DFT results

crystal, symmetry, case, measured, theory, remark, result
Ba₃Lu₄O₉, R3, (101̄0) plane strained biaxially by -2.4%, -, DFT-r2SCAN, without LO-TO splitting, highest zone-center phonon 715 cm⁻¹
BaAl₂Ga₂, I4/mmm, fixed BaAl₂Sn₂ cell, -, rev-vdW-DF2, -, theoretical band gap 0.00 eV
Cu2GaBSe4, I-4, -, -, r2SCAN+SOC, -, formation energy -0.37 eV per atom
AgAlS₂, P6₃/mmc, -, "AgAlS2 (I-42d): band gap 3.13 eV (single crystal, room-temperature gap)", DFT (LDA), -, theoretical smallest direct gap 1.666 eV
Sn₄S₅, I4/m, -, -, HSEsol, -, volume 23.6 Å³ per atom
TaV₃CN, Imm2, -, -, DFT-HSE06, doubtful: it includes the strain energy of another functional's geometry, formation energy -0.70 eV per atom
Li₂LaBiSe₂S₂, P2/m, -, -, DFT-PBEsol, -, transverse speed of sound in a polycrystal 2.081 km/s; elastic Debye temperature 242.9 K
SrZnInSi₂, Imm2, -, -, rSCAN, -, density of states within about 0.2 eV of the Fermi level 0.208 states/eV per atom